K11LiMn4O16 (I-42m): calculated and measured properties

Volume: lab: 16.95 Å³/atom (diffraction) | calculated: r2SCAN+U 16.66 Å³/atom